Benchmark for C12H8B2I2 (C2/m)

Volume. Calculations give 12.4 Å³/atom with r2SCAN+rVV10. Experiment gives 13.15 Å³/atom (293 K, diffraction).